{"formula": "SrI₂", "sg": "Fm3̄m", "xc": "PBEsol", "calculated bandgap [eV]": 2.94}
{"formula": "Nb₃Ir", "sg": "Pm3̄n", "xc": "LDA", "density of states N(E) averaged over approximately E_F ± 0.2 eV [states/eV per atom]": 0.673}
{"formula": "RuO2", "sg": "P42/mnm", "case": "+3% biaxial strain in the (001) plane, other dimensions held", "xc": "r2SCAN", "density of states N(E) averaged over approximately E_F ± 0.2 eV [states/eV per atom]": 0.553, "energy relative to the unstrained structure [meV/atom]": 32.07, "avg. in-plane stress (+ = tension) [GPa]": 15.35}
{"formula": "SiSn", "sg": "P-6m2", "xc": "PBEsol", "average volume per atom [Å³ per atom]": 26.9}
{"formula": "Hf₂CB", "sg": "R3̄m", "xc": "PBEsol", "density of states N(E) averaged over approximately E_F ± 0.2 eV [states/eV per atom]": 0.382, "Fermi velocity averaged over the Fermi surface [10⁵ m/s]": 5.982, "orientationally averaged unscreened plasma frequency [eV]": 5.662, "ab-plane unscreened plasma frequency [eV]": 6.197, "ω_p ∥ c [eV]": 4.403, "direction-averaged resistivity scaling figure of merit (ρ_0λ) [10⁻¹⁶ Ω m²]": 10.49}
{"formula": "rock-salt CdTe", "sg": "Fm-3m", "xc": "AM05", "calculated bandgap [eV]": 0.00, "experiment": "CdTe (sphalerite, F-43m): band gap 1.5 eV (at Γ)"}
{"formula": "antifluorite Na₂S", "case": "-2% biaxial strain in the (001) plane", "xc": "PBEsol", "bulk modulus B [GPa]": 33, "experiment": "unstrained Na2S (antifluorite, Fm-3m): bulk modulus 49.4 GPa (isothermal, literature value used as model input)"}
{"formula": "ilmenite-type MgSiO₃", "xc": "PET-OMAD-S (machine-learned potential)", "bulk modulus B [GPa]": 197, "experiment": "bulk modulus 212 GPa (ilmenite, Brillouin scattering)"}